{"compound": "Ti4HfRuC2N4", "space_group": "C2, monoclinic", "method": "PBE", "theoretical band-gap energy [eV]": 0.00}
{"compound": "TiTa2NbAl12", "space_group": "Pmmm, orthorhombic", "system": "Ta_Al^× defect (site 6 of 6), vs. pure elements, 32 atoms/cell", "method": "MACE-MPA-0 (machine-learned potential)", "defect formation energy [eV]": 1.37}
{"compound": "orthorhombic perovskite lanthanum gallate", "system": "(100) face, 5.5 Å slab", "method": "PBEsol", "valence band maximum below the vacuum level [eV]": 5.40}
{"compound": "2H-Si0.5Ge0.5", "expt.": "Si0.5Ge0.5 (alloy, amorphous): optical gap 1.45 eV (film, hydrogenated a-Si,Ge:H, about 50 at.% Ge, glow discharge, Tauc plot)", "method": "PBE0", "theoretical max. energy gap near EF [eV]": 1.688, "theoretical occupied-unoccupied gap [eV]": 1.688}
{"compound": "monoclinic KO3Cl", "system": "V_Cl^× defect, vs. pure elements, 40 atoms/cell", "method": "PBEsol+D3", "remark": "doubtful: it includes the strain energy of another functional's geometry", "defect formation energy [eV]": 1.37}
{"compound": "Si8CGe7", "space_group": "P1", "method": "optB88-vdW", "theoretical max. energy gap near EF [eV]": 0.488, "theoretical occupied-unoccupied gap [eV]": 0.488}
{"compound": "ordered ZnS0.5Te0.5", "space_group": "R3m, rhombohedral", "method": "HSE06@PBE", "theoretical minimum direct band gap [eV]": 1.064}
{"compound": "tin tetrafluoride (SnF4)", "space_group": "I4/mmm, tetragonal", "expt.": "volume 13.01 Å³/atom (diffraction)", "method": "LDA", "cell volume per atom [Å³ per atom]": 12.2}
{"compound": "elemental silver (Ag)", "space_group": "R-3m, rhombohedral", "system": "(10-11) face, 7.4 Å slab", "method": "LDA", "density of states within about 0.2 eV of the Fermi energy [states/eV per atom]": 0.284}
{"compound": "rock-salt sodium bromide", "space_group": "Fm-3m, cubic", "system": "(110) face, 8.4 Å slab", "expt.": "NaBr (Fm-3m): surface energy 0.178 J/m² ((001) face, extrapolated to 0 K, cleavage or contact angle)", "method": "AM05", "surface energy per unit area [J/m2]": 0.26}
{"compound": "ordered In0.5Ga0.5Se", "space_group": "P-3m1, trigonal", "system": "Cd_In defect, substituted fraction x = 1/8", "method": "PBE+D3(BJ)", "unit-cell parameter a [Å]": 3.913, "unit-cell edge length c [Å]": 16.19, "avg. dopant–NN distance (4 neighbors) [Å]": 2.618, "ΔV/V (per-atom volumes) [%]": -0.858}
{"compound": "CuAu-type NaBi", "system": "(110) face, 7.3 Å slab", "method": "optB88-vdW", "surface energy per unit area [J/m2]": 0.47}
{"compound": "MgZnO2", "space_group": "P4/mmm", "system": "Cu substituting for Mg, 1 in 8", "method": "PBEsol", "net magnetic moment of the simulation cell (spin only) [μB]": 1, "largest local spin magnetic moment μ_spin [μB]": 0.602}
{"compound": "IrRh", "space_group": "Pmmm", "system": "(110) surface, 4.4 Å film", "method": "MS2", "remark": "doubtful: it includes the strain energy of another functional's geometry", "surface energy per unit area [J/m2]": 2.67}
{"compound": "α-TiPt", "system": "(001) face, 19.3 Å slab", "method": "r²SCAN", "work function φ [eV]": 3.90}
{"compound": "TaMoSSe3", "space_group": "P3m1, trigonal", "system": "As_Se defect (site 2 of 3), 8.33% As-doped, under +1% (0001) epitaxial strain", "method": "PBE+D3(BJ)", "unit-cell parameter a [Å]": 3.356, "unit-cell edge length c [Å]": 12.38, "avg. dopant–NN distance (3 neighbors) [Å]": 2.613, "ΔV/V (per-atom volumes) [%]": -0.594}
{"compound": "SrCd2As2", "space_group": "P-3m1, trigonal", "method": "GLLB-SC", "theoretical minimum direct band gap [eV]": 0.883}
{"compound": "Ca2NI", "space_group": "R-3m, rhombohedral", "system": "(11-20) face, 7.5 Å slab", "method": "PBEsol", "electron affinity [eV]": 2.10}
{"compound": "CaYAgGe", "space_group": "C2/m, monoclinic", "system": "(100) face, 5.5 Å slab", "method": "rev-vdW-DF2", "remark": "doubtful: it includes the strain energy of another functional's geometry", "surface energy per unit area [J/m2]": 0.76}
{"compound": "Ba2PbTiO6", "space_group": "P4mm", "system": "neutral Pb-on-Ba antisite, 40-atom cell, from the pure elements", "method": "PBE", "defect formation energy [eV]": 3.99}
{"compound": "PtCu2Al2", "space_group": "C2/m, monoclinic", "system": "(001) face, 17.8 Å slab", "method": "r²SCAN", "density of states within about 0.2 eV of the Fermi energy [states/eV per atom]": 0.277}
{"compound": "zinc-blende gallium(III) nitride", "space_group": "F-43m, cubic", "expt.": "GaN (P63mc): formation enthalpy -37.7 kcal/mol (N2 equilibrium pressure)", "method": "PBE+D2", "remark": "doubtful: it includes the strain energy of another functional's geometry", "formation enthalpy [eV/atom]": -0.60}
{"compound": "potassium tetrachloroaurate(III) (KAuCl4)", "space_group": "I4/mcm, tetragonal", "system": "(100) face, 3.5 Å slab", "method": "PW91", "valence band maximum below the vacuum level [eV]": 6.79}
{"compound": "TiO2", "space_group": "P6222", "system": "(10-11) surface, 3.9 Å film", "expt.": "TiO2 (rutile, P42/mnm): mean surface energy 2.2 J/m² (calorimetry)", "method": "LAK", "remark": "doubtful: it includes the strain energy of another functional's geometry", "surface energy per unit area [J/m2]": 0.62}
{"compound": "GaAl2P2As", "space_group": "Imm2, orthorhombic", "method": "r2SCAN+D3(BJ)", "cell volume per atom [Å³ per atom]": 21.0}
{"compound": "NiCuAl2", "space_group": "Imm2, orthorhombic", "method": "PBE", "theoretical band-gap energy [eV]": 0.00}
{"compound": "LaPd2In", "space_group": "P6_3/mmc, hexagonal", "system": "(10-10) face, 8.0 Å slab", "method": "r²SCAN", "work function φ [eV]": 3.31}
{"compound": "Sb2Se2Te", "space_group": "R-3m, rhombohedral", "system": "atomically thin sheet, 1-layer", "method": "PBE+D3(BJ)", "orientationally averaged effective hole mass (harmonic average) [m₀]": 0.661}
{"compound": "ordered Ge0.5Si2.5PN3", "space_group": "Pm, monoclinic", "method": "PBE", "density [g/cm³]": 3.143, "mean NN distance [Å]": 1.824, "unit-cell parameter a [Å]": 8.543, "unit-cell parameter b [Å]": 2.979, "unit-cell edge length c [Å]": 8.561, "interaxial angle β in the conventional cell [deg]": 119.5}
{"compound": "ordered ZnS0.75Se0.25", "space_group": "P3m1, trigonal", "system": "V_S^× defect (site 3 of 3), 32-site supercell", "method": "HSE06@PBE", "theoretical max. energy gap near EF [eV]": 1.902, "theoretical occupied-unoccupied gap [eV]": 1.902}
{"compound": "PbHgTe2", "space_group": "P3m1, trigonal", "system": "atomically thin sheet, 2-layer", "method": "r2SCAN+D3(BJ)", "mean NN distance [Å]": 2.890, "z_max − z_min of the atomic positions [Å]": 13.96, "average spacing between neighboring layers [Å]": 8.238}
{"compound": "beta-cobalt", "expt.": "a = 3.55 Å (fcc (β), 293 K), density 8.8 g/cm³ (fcc, 298 K)", "method": "PBEsol", "unit-cell parameter a [Å]": 3.476, "density [g/cm³]": 9.319, "mean NN distance [Å]": 2.458, "minimum interatomic distance [Å]": 2.458}